## ordered Hg0.2Mg0.8S0.4Te0.6 (#160)
DFT-r2SCAN results
volume: 29.4 Å³ per atom

## NbNi2Zn (P4/mmm)
OFR2 results
volume: 12.7 Å³ per atom

## InCdMg (#216)
PET-OMat-S (machine-learned potential) results
volume: 25.8 Å³ per atom

## ordered Mg0.25Cd0.5Zn0.25Te (#82)
DFT-r2SCAN results
volume: 33.1 Å³ per atom

## OsCsF6 (#148), -3% strain applied along the [1-100] axis
GAM results
volume: 18.6 Å³ per atom

## anticotunnite Mg2Ge
DFT-r2SCAN results
volume: 19.8 Å³ per atom

## Ga2Ag3Sr (#191)
DFT-HSE06 results
volume: 21.3 Å³ per atom

## NbHfP (#189)
BEEF-vdW results
volume: 16.8 Å³ per atom

## Cd4S2SeTe (P-4m2)
Stillinger-Weber (force field) results
volume: 27.6 Å³ per atom

## Al2InPSb2 (#156)
DFT-r2SCAN results
volume: 28.1 Å³ per atom

## AgCu2AsS4 (I-42m)
DFT-PBEsol results
volume: 18.9 Å³ per atom

## Rh5Cu (P4/mmm), at 4 GPa
MACE-MPA-0 (machine-learned potential) results
volume: 13.6 Å³ per atom

## CuSiO3 (#51), +1.5% strain applied along the [010] axis
PET-OMat-S+D3(BJ) (machine-learned potential) results
remark: not the ground state
volume: 11.7 Å³ per atom
experiment: unstrained CuSiO3 (R-3): volume = 15.50 Å³/atom (diffraction)

## AlB4N5 (#44), at 6 GPa
DFT-r2SCAN results
volume: 6.6 Å³ per atom

## AuCs4Br2Cl (#10)
DFT-r2SCAN results
volume: 47.2 Å³ per atom

## ZrY2P3 (#69)
HISS results
volume: 20.9 Å³ per atom

## Zn6SeSTe4 (I222)
Stillinger-Weber (force field) results
remark: doubtful: it relaxed to a cell whose proportions differ from the given one's by over 8%
volume: 24.6 Å³ per atom

## HfPd (P4/nmm)
MS-B86bl results
volume: 18.0 Å³ per atom

## FeV3 (#223), -0.75% isotropic strain within the (001) plane
AM05 results
volume: 11.9 Å³ per atom

## KHI2 (#140)
r2SCAN+D3(BJ) results
volume: 33.5 Å³ per atom

## Pd2PtAu (P4/mmm)
r2SCAN+rVV10 results
volume: 15.5 Å³ per atom

## Rb2CaCl2I2 (I4/mmm), +2% biaxial strain in the (001) plane
DFT-PBEsol results
volume: 38.2 Å³ per atom

## GeS2 (#14)
PET-OMAD-S+D3(BJ) (machine-learned potential) results
volume: 21.7 Å³ per atom
experiment: GeS2 (I-42d): volume = 22.88 Å³/atom (diffraction)

## Sc2S2O6ClF (#6)
DFT-PBEsol results
volume: 16.0 Å³ per atom

## GaB3As4 (R3m), at 10 GPa
DFT-r2SCAN results
volume: 14.6 Å³ per atom

## IrCaLiH6 (#216)
DFT-PBEsol results
volume: 9.3 Å³ per atom

## Co2BaGeP (#107)
DFT-r2SCAN results
volume: 18.6 Å³ per atom

## W2Nd2O9 (#2)
DFT-PBEsol results
volume: 12.8 Å³ per atom
experiment: W2Nd2O9 (P21/c): volume = 12.76 Å³/atom (290 K, diffraction)

## Sr2SCl2 (#164)
rVV10 results
remark: doubtful: it relaxed to a cell whose proportions differ from the given one's by over 8%
volume: 28.6 Å³ per atom

## GaCu2BTe4 (#82)
DFT-r2SCAN results
volume: 24.4 Å³ per atom

## GaSb3Se3Te3 (Pm)
r2SCAN+rVV10 results
volume: 28.8 Å³ per atom

## CrCl3 (#167)
DFT-HSE06 results
volume: 20.8 Å³ per atom
experiment: CrCl3 (P3212): volume = 22.60 Å³/atom (diffraction)